## Pb5HgSSe5 [R3, no. 146]
DFT-r2SCAN results
volume: 34 Å³/atom

## W [Fd-3m, no. 227], +1.5% equibiaxial strain in (001)
DFT-r2SCAN results
volume: 17 Å³/atom
experiment: unstrained W (Im-3m): volume = 15.85 Å³/atom (diffraction)

## SiH2Br2 [C2/c, no. 15]
r2SCAN+D3(BJ)-ATM results
volume: 23 Å³/atom

## Pb2CuWO6 [C2/m, no. 12]
CHGNet 0.3.0 (machine-learned potential) results
volume: 13 Å³/atom

## BaRhO3 [P63/mmc]
DFT-PBEsol results
volume: 14 Å³/atom

## Zr2Ir3CuSi4 [P-4m2, no. 115]
DFT-r2SCAN results
volume: 16 Å³/atom

## Fe3Pd2Ni [Imma, no. 74], -0.8% equibiaxial strain in (001)
PET-OMat-S (machine-learned potential) results
volume: 13 Å³/atom

## TaRu3 [Pm-3m]
optB88-vdW results
volume: 15 Å³/atom